Simulation summary

Calculations on cubic BaPbCrNbO6 in No. 216 with PBEsol yield a ΔEf of -2.4 eV per atom.

Calculations on an isolated sheet of ZrSSe (at the lattice parameters of PtSSe) with HSE06 (remark: doubtful) yield a conduction band minimum below the vacuum level of 5.0 eV.

With PBEsol, we obtain for defect chalcopyrite zinc gallium selenide in No. 82 (biaxially strained by -1% in the (001) plane) a me* of 0.13 m_0.

Calculations on tetragonal Sr2FeVO6 in No. 123 with PBEsol yield a D(E) averaged from about 0.2 eV below to about 0.2 eV above EF of 0.266 states/eV per atom, a spin polarization near the Fermi level of -32.81 % and a largest local magnetic moment (spin contribution) of 2.642 μB.

Calculations on Cu6AlGa in Pmm2 with PBEsol yield a volumetric mass density of 8.258 g/cc, an avg. NN distance rNN of 2.559 Å, an a of 4.175 Å, a lattice parameter b of 5.143 Å, a c of 4.476 Å and an average of the 12 shortest interatomic distances from the Ga site of 2.573 Å.

Calculations on rhombohedral Au4InSb in No. 146 with r2SCAN yield a volumetric mass density of 13.88 g/cc, an avg. NN distance rNN of 2.832 Å, an a of 5.629 Å, a c of 13.39 Å and an average of the 16 shortest interatomic distances from the Sb site of 3.318 Å.

With PBE, we obtain for ScCu2InO4 in P-3m1 a theoretical smallest valence-to-conduction band gap at the same k-point of 1.001 eV.

With PBEsol, we obtain for cubic DyRh3C in No. 221 a volumetric mass density of 11.48 g/cc, an avg. NN distance rNN of 2.230 Å, an a of 4.120 Å and an average of the 12 shortest interatomic distances from the Dy site of 2.913 Å.

Calculations on tetragonal Be12Cr in No. 139 (at the lattice parameters of Be12Ta) with PBEsol yield a D(E) averaged from about 0.4 eV below to about 0.4 eV above EF of 0.220 states/eV per atom, a spin polarization near the Fermi level of -5.66 % and a largest local magnetic moment (spin contribution) of 1.783 μB.

With PBE, we obtain for an isolated sheet of Mo3Se5S (biaxial in-plane strain ε = -0.75%) a total energy per atom referenced to zero strain of 1.771 meV per atom and a mean normal membrane stress (tension positive) of -1.069 N/m.

Calculations on hexagonal close-packed lanthanum (+1.6% biaxial (0001) strain at constant perpendicular cell length) with PBEsol+SOC (remark: doubtful) yield a Fermi-surface average of vF of 3.177 10⁵ m/s.

With SevenNet-l3i5 (machine-learned potential), we obtain for B2 TiAl in Pm-3m an average volume per atom of 16 Å3/atom.

Calculations on TaNbN2 in P3m1 with PBEsol yield an a of 3.137 Å, a c of 6.014 Å, a volumetric mass density of 9.777 g/cc and an avg. NN distance rNN of 1.970 Å.

With PET-OMat-S (machine-learned potential), we obtain for tetragonal InB5Al2N8 in No. 119 an average volume per atom of 8 Å3/atom.

With PBEsol, we obtain for Ga3Al5N8 in Cm (-1.5% biaxial strain in the (001) plane) a hole effective mass mh* harmonically averaged over directions of 0.641 m_0, a total energy per atom referenced to zero strain of 6.162 meV per atom and a mean in-plane stress σ∥ (positive = tensile) of -6.053 GPa.

Calculations on D022 tantalum trialuminide with PET-OMat-S (machine-learned potential) yield an average volume per atom of 16 Å3/atom. Experimentally, it has a volume of 15.75 Å³/atom (293 K, diffraction).